{"formula": "rhombohedral BaAg2Ga", "sg": "R-3m, no. 166", "case": "under biaxial strain of +1% in the (0001) plane", "xc": "PBEsol", "volume [Å³/atom]": 26.0}
{"formula": "tetragonal MgSnZn2O4", "sg": "P-42m, no. 111", "case": "uniaxial ε_[001] = +1.6%, ε⊥ = 0", "xc": "PBEsol", "remark": "doubtful", "hole mass (harmonic mean over directions) [m_e]": 1.562}
{"formula": "tetragonal LaMnGa2", "sg": "P4/mmm, no. 123", "case": "under biaxial strain of -1.2% in the (001) plane", "xc": "PBEsol", "lattice constant a [Å]": 3.242, "lattice constant c [Å]": 7.096, "density [g/cm³]": 7.420, "mean distance to the nearest neighbour [Å]": 2.788, "shortest distance from Mn to its first shell of neighbours [Å]": 2.657, "longest distance from Mn to its first shell of neighbours [Å]": 2.657}
{"formula": "rhombohedral Mg4MnO5", "sg": "R-3m, no. 166", "xc": "PBE", "formation energy [eV/atom]": -2.43}
{"formula": "Sc2SeTe2", "case": "sheet", "xc": "PBE", "remark": "doubtful", "electron affinity [eV]": 4.68}
{"formula": "ScTe2Sb3Se", "sg": "R3m", "case": "-2% biaxial strain in the (10-10) plane", "xc": "PBE", "remark": "doubtful", "density of states within about 0.2 eV of the Fermi level [states/eV per atom]": 0.180}
{"formula": "monoclinic Ni5Au2", "sg": "C2/m, no. 12", "case": "under biaxial strain of -1% in the (001) plane", "xc": "MACE-MPA-0 (machine-learned potential)", "energy relative to the unstrained cell [meV/atom]": 1.819, "mean in-plane stress, positive in tension [GPa]": -2.286}
{"formula": "monoclinic Bi4SSe3I4", "sg": "Pm, no. 6", "xc": "PBE0", "theoretical smallest direct gap [eV]": 2.858}
{"formula": "orthorhombic TiSi", "sg": "Cmmm, no. 65", "case": "under biaxial strain of +2% in the (001) plane", "xc": "SCAN", "density of states within about 0.2 eV of the Fermi level [states/eV per atom]": 0.571, "energy relative to the unstrained cell [meV/atom]": 5.641, "mean in-plane stress, positive in tension [GPa]": 3.100}
{"formula": "monoclinic Hf2TiVO8", "sg": "P2, no. 3", "case": "uniaxial strain ε = +2.4% along [010]", "xc": "MACE-MPA-0 (machine-learned potential)", "volume [Å³/atom]": 13.0}
{"formula": "rhombohedral Ga2NP", "sg": "R3m, no. 160", "case": "at 3 gigapascals", "xc": "LDA", "density of states within about 0.2 eV of the Fermi level [states/eV per atom]": 0.078}
{"formula": "cubic AuCo4GaS8", "sg": "F-43m, no. 216", "xc": "B3LYP", "theoretical smallest direct gap [eV]": 1.968}
{"formula": "α-Na2MoO4", "case": "biaxially strained by +1.5% in the (111) plane, cell otherwise fixed", "xc": "PBE", "lowest optical phonon at the zone centre (negative if imaginary) [cm⁻¹]": 102.2, "mean electronic relative permittivity": 2.825, "long-wavelength refractive index (mean over directions)": 1.681, "birefringence (extraordinary less ordinary index)": 0.000, "measured": "unstrained Na2MoO4 (Fd-3m): refractive index = 1.714"}
{"formula": "rhombohedral LuGaAl2O6", "sg": "R3, no. 146", "xc": "MACE-MPA-0+D3(BJ) (machine-learned potential)", "elastic constant C44 [GPa]": 95.75, "Poisson's ratio (Hill average)": 0.296, "longitudinal speed of sound in a polycrystal [km/s]": 7.062, "transverse speed of sound in a polycrystal [km/s]": 3.800, "elastic Debye temperature [K]": 587.3}
{"formula": "tetragonal ZrNb2CN2", "sg": "I4/mmm, no. 139", "case": "under biaxial strain of +3% in the (110) plane", "xc": "PBE", "density of states within about 0.2 eV of the Fermi level [states/eV per atom]": 0.430}
{"formula": "monoclinic ordered Zr0.5Ti0.5O2", "sg": "P2/c, no. 13", "case": "under biaxial strain of -1% in the (010) plane", "xc": "rigid-ion Morse (force field)", "volume [Å³/atom]": 12.7}
{"formula": "tetragonal SrSnO3", "sg": "P4/mbm, no. 127", "xc": "rigid-ion Morse (force field)", "volume [Å³/atom]": 13.4, "measured": "SrSnO3 (Pnma): volume = 13.13 Å³/atom (diffraction)"}
{"formula": "orthorhombic ordered Zr0.5Ti0.5Si2", "sg": "Pmmn, no. 59", "case": "under biaxial strain of +3% in the (010) plane", "xc": "r2SCAN", "density of states within about 0.4 eV of the Fermi level [states/eV per atom]": 0.273, "energy relative to the unstrained cell [meV/atom]": 20.78, "mean in-plane stress, positive in tension [GPa]": 6.997}
{"formula": "tetragonal PtMnSb", "sg": "I-4m2, no. 119", "xc": "AM05", "remark": "not the ground state", "density of states within about 0.4 eV of the Fermi level [states/eV per atom]": 0.483, "largest spin moment on one atom [μB]": 4.013, "measured": "PtMnSb (half-Heusler, F-43m): ordered moment = 4.02 μB (for Mn, spin moment only, XMCD sum rules)"}
{"formula": "trigonal SnReSe4", "sg": "P3m1, no. 156", "case": "at 4 gigapascals", "xc": "rev-vdW-DF2", "magnetic moment [μB/atom]": 0.15}
{"formula": "trigonal ordered Mg0.5Cd0.5Se", "sg": "P3m1, no. 156", "xc": "PBE+SOC", "theoretical smallest direct gap [eV]": 1.459}
{"formula": "monoclinic Mg5ZnO6", "sg": "C2/m, no. 12", "case": "[001]–[010] shear strain: +4.5%", "xc": "HSE06@PBE", "theoretical band gap [eV]": 5.47}
{"formula": "trigonal Na2PdC2", "sg": "P-3m1, no. 164", "case": "under biaxial strain of +2% in the (0001) plane", "xc": "GLLB-SC", "remark": "doubtful", "hole mass (harmonic mean over directions) [m_e]": 0.806}
{"formula": "tetragonal Cu3SSe2", "sg": "P4/nmm, no. 129", "xc": "LDA", "density of states within about 0.4 eV of the Fermi level [states/eV per atom]": 0.737}